First-principles data

Task: estimate the r²SCAN result for PtNi₆CuAl₈ (space group No. 47).
Answer: computed energy band gap 0.00 eV

Q: What does GGA-PBEsol give for ordered TaAs₀.₅P₀.₅ (space group No. 44) (under biaxial strain of -3% in the (001) plane, other dimensions fixed)?
A: The computed energy band gap is 0.00 eV.

Experiment gives CdTe (zinc blende, F-43m) a band gap of 1.5 eV.
Task: estimate the LDA+SOC result for cinnabar-type CdTe.
Answer: computed energy band gap 0.00 eV

In the lab, unstrained RbI (rocksalt, Fm-3m) shows a band gap of 6.1 eV.
Q: What does HSE06@PBE give for CsCl-type RbI (space group Pm-3m) (+2% biaxial strain in the (001) plane)?
A: The computed energy band gap is 4.28 eV.

As measured, HfTiO4 (orthorhombic, Pbcn) has an optical gap of 3.42 eV (film, annealed, indirect allowed transition, XPS Hf:Ti 0.38:0.62, optical absorption).
Task: estimate the HSE06 result for HfTiO4 (space group Pc).
Answer: computed energy band gap 4.60 eV

Task: estimate the SCAN result for ordered Hf₀.₂Zr₀.₈O₂ (space group No. 139) (under biaxial strain of -2.25% in the (001) plane, other dimensions fixed).
Answer: computed energy band gap 3.82 eV

Q: What does HSE06@PBE give for HfSnS₂Se₂ (space group No. 156) (+1% equibiaxial strain in (0001))?
A: The computed energy band gap is 0.98 eV.

Q: What does HSE06@PBE give for Pb₂HfZrO₆ (space group No. 160) (pressure: 1.5 GPa)?
A: The computed energy band gap is 4.07 eV.

Task: estimate the GGA-PBE result for Pb₂HfTiO₆ (space group No. 123) (pressure: 10 GPa).
Answer: computed energy band gap 1.62 eV

Experiment gives LuCu2Si2 (I4/mmm) a band gap of 0 eV (a metal, no gap).
Task: estimate the GGA-PBE result for LuCu₂Si₂ (space group No. 139).
Answer: computed energy band gap 0.00 eV

Task: estimate the GGA-PBE result for Cs₂HF (space group No. 166) (-1.2% uniaxial strain parallel to [0001]).
Answer: computed energy band gap 3.24 eV

Q: What does r²SCAN+SOC give for Sr₃AsBi (space group No. 221) (pressure: 3 GPa)?
A: The computed energy band gap is 0.00 eV.

Q: What does LDA give for hexagonal La₂O₂S (space group No. 164) (strained +6.75% in shear between [112̄0] and [11̄00])?
A: The computed energy band gap is 2.73 eV.

Task: estimate the HSE06@PBE result for ordered Ga₀.₅Al₀.₅N (space group No. 31) (pressure: 2 GPa).
Answer: computed energy band gap 4.37 eV

Experimentally, LiGaS2 (orthorhombic Pna21) has a band gap of 4.15 eV (single crystal, optical absorption).
Q: What does HSE06 give for LiGaS₂ (space group No. 164)?
A: The computed energy band gap is 2.30 eV.

Experiment gives unstrained TaGe2 (C40, P6222) a band gap of 0 eV (a metal, no gap).
Q: What does LDA give for TaGe₂ (space group No. 62) (using the MoGe₂ cell parameters)?
A: The computed energy band gap is 0.00 eV.

Q: What does HSE06@PBE give for Li2NbBiO6 (space group R-3)?
A: The computed energy band gap is 3.01 eV.

Task: estimate the GGA-PBEsol result for antifluorite Rb₂S (space group No. 225).
Answer: computed energy band gap 2.00 eV

Q: What does optB88-vdW give for InAl₂As₃ (space group No. 156)?
A: The computed energy band gap is 0.60 eV.

When SnO2 (P42/mnm) is measured, the band gap is 3.5 eV (n-type electrode).
Q: What does LDA give for SnO₂ (space group No. 20)?
A: The computed energy band gap is 2.21 eV.

Task: estimate the GW (G0W0@LDA) result for TiSiO₄ (space group No. 216).
Answer: computed energy band gap 7.20 eV

Q: What does HSE06@PBE give for Sn₂HfS₆ (space group No. 164)?
A: The computed energy band gap is 1.93 eV.

Measurements on unstrained SiC (24-layer polytype, R3m) find a band gap of 2.73 eV (optical).
Q: What does LDA give for 24R-SiC (space group R3m) (+1.5% uniaxial strain along [11-20], other dimensions held)?
A: The computed energy band gap is 1.63 eV.

Task: estimate the optB86b-vdW+U result for normal spinel MnGa₂O₄.
Answer: computed energy band gap 2.03 eV

Measurements on WMoS2Se2 (alloy, P63/mmc) find an optical gap of 1.74 eV (nanostructure, UV-Vis absorbance).
Q: What does HSE06@PBE give for WMoS₂Se₂ (space group No. 6) (under biaxial strain of +3% in the (001) plane, other dimensions fixed)?
A: The computed energy band gap is 0.98 eV.

Q: What does GGA-PBEsol give for Ni₄Al₃Sn (space group No. 229)?
A: The computed energy band gap is 0.00 eV.

Q: What does r²SCAN+D3(BJ) give for ordered Ge₀.₂Si₀.₈C (space group No. 119) (+1.2% uniaxial strain parallel to [110])?
A: The computed energy band gap is 1.64 eV.

Q: What does GGA-PBEsol give for MoGeSi (space group I4mm) (+2.4% biaxial strain in the (110) plane, other dimensions held)?
A: The computed energy band gap is 0.00 eV.

When unstrained Si3N4 (amorphous) is measured, the band gap is 5.0 eV (approximate value).
Task: estimate the GGA-PBEsol result for beta-Si₃N₄ (space group No. 176) (under biaxial strain of +1% in the (101̄0) plane, other dimensions fixed).
Answer: computed energy band gap 3.98 eV

Task: estimate the GGA-PBEsol result for CsRbZrI₆ (space group No. 216).
Answer: computed energy band gap 1.62 eV

Task: estimate the GGA-PBE result for AlBP₂ (space group No. 6) (-1% uniaxial strain parallel to [001]).
Answer: computed energy band gap 0.72 eV

Task: estimate the GGA-PBEsol result for zeta-Mn₂N (space group No. 60) (+1.2% uniaxial strain parallel to [001]).
Answer: computed energy band gap 0.00 eV